Computed values

Within r2SCAN, Zn2Ga3N4 (Amm2) is found to have an atomic volume of 14.3 A^3/atom.

Within r2SCANh, ZnAl2SnN4 (I-4, tetragonal) is found to have an atomic volume of 11.7 A^3/atom.

Within r2SCAN+rVV10, In2GeTe (I-42d) is found to have a heat of formation of -0.21 eV/atom.

Within r2SCAN, Sc2SiSe (Cmcm) is found to have an atomic volume of 19.2 A^3/atom.

Experiment gives V2O5 (Pmmn) a volume of 12.91 Å³/atom (diffraction). vanadium pentoxide (V2O5) (P21/m, monoclinic) (non-spin-polarized) was studied in r2SCAN+U+rVV10, where its atomic volume equals 12.9 A^3/atom.

Li2Sn(OH)6·2H2O (P21/c, monoclinic) was studied in the Bethe-Salpeter equation (on r2SCAN's bands, from G0W0's gap), where its calculated first bright exciton energy (based on the G0W0 gap) equals 6.96 eV.

ZnBe3Se4 (Pmn21) was studied in a fit to the RPA's screening (on r2SCAN's bands), where its inverse screening length equals 1.26 Å⁻¹.

FeZrTe (F-43m) was studied in PBEsol, where its shear modulus of elasticity equals 82 GPa and its Young's modulus E equals 209 GPa.